Within PBEsol, A15 V3As (+1.5% biaxial strain parallel to (110), zero out-of-plane strain) is found to have a total energy per atom referenced to zero strain of 8.113 meV per atom and a mean in-plane stress σ_∥ (positive = tensile) of 6.883 GPa. Within EAM (force field), AlCu [Pm-3m, cubic] (initial structure: P4/mmm) is found to have an average volume per atom of 11.5 A^3/atom. Experimentally, AlCu (C2/m) has a volume of 14.03 Å³/atom (diffraction). Within PBEsol, LiFePO4 [I-4, tetragonal] (without spin polarization) is found to have an average volume per atom of 11.6 A^3/atom. Experiment gives LiFePO4 (Pnma) a volume of 10.41 Å³/atom (diffraction). Within r2SCAN+rVV10, WHfS3Se [P3m1, trigonal] is found to have an average volume per atom of 20.6 A^3/atom. TiSSe [P-3m1, trigonal] was studied in PBE+D3(BJ), where its B_0 equals 45 GPa. Within PBE, MgGeN2 [P3m1, trigonal] (+0.5% isotropic strain within the (0001) plane) is found to have an average volume per atom of 12.4 A^3/atom. TiBi2S6 [Fdd2, orthorhombic] was studied in r²SCAN (remark: doubtful), where its electron band mass equals 0.91 mₑ. Within SevenNet-l3i5 (machine-learned potential), RbKRhF6 [F-43m, cubic] (uniaxial [001] strain of +0.75%) is found to have a total energy per atom referenced to zero strain of 0.054 meV per atom and a longitudinal stress in uniaxial tension (+) or compression (−) of 0.124 GPa. ordered InAl0.5Ga0.5O3 [Cm, monoclinic] (+1.5% isotropic strain within the (100) plane) was studied in PBEsol, where its largest Ga–ligand distance in the first coordination shell equals 1.921 Å and its out-of-plane strain normal to (100) equals -1.349 %. Within PBEsol, VCoSi [F-43m, cubic] (-3% biaxial strain parallel to (001), zero out-of-plane strain) is found to have an electron band mass of 0.24 mₑ. Within PBE, wurtzite MgTe (+2.4% biaxial strain parallel to (11-20), zero out-of-plane strain) is found to have a theoretical lowest direct bandgap of 2.087 eV. Experimentally, unstrained MgTe (β, wurtzite, P63mc) has a band gap of 3.49 eV (direct). zinc-blende AgCl (uniaxial [110] strain of +3%) was studied in PBE, where its theoretical E_gap equals 1.26 eV. In experiments on unstrained AgCl (phase not stated), the band gap is 3.2 eV (50 K). Within PBEsol, cinnabar-phase HgSe is found to have a ρ_calc of 10.10 g/cm3, a mean nearest-neighbor separation of 2.772 Å, a lattice parameter a of 4.021 Å, a unit cell dimension c of 9.851 Å and an average distance from the Se site to its 6 nearest neighbors of 2.846 Å. When HgSe (F-43m) is measured, the density is 8.38 g/cm³. beta-Si3N4 [P6_3/m, hexagonal] (uniaxial [0001] strain of +1.5%) was studied in HSE06@PBE, where its theoretical E_gap equals 5.38 eV. Experiment gives unstrained Si3N4 (amorphous) a band gap of 5.0 eV (approximate value). FeCo2Ni [P4/mmm, tetragonal] (uniaxial [100] strain of -2%) was studied in RPBE, where its total magnetic moment per atom equals 1.58 Bohr magnetons per atom. Within MS2, ordered AlP0.5As0.5 [C2, monoclinic] (remark: doubtful: it includes the strain energy of another functional's geometry) is found to have a formation energy of -0.68 eV/atom.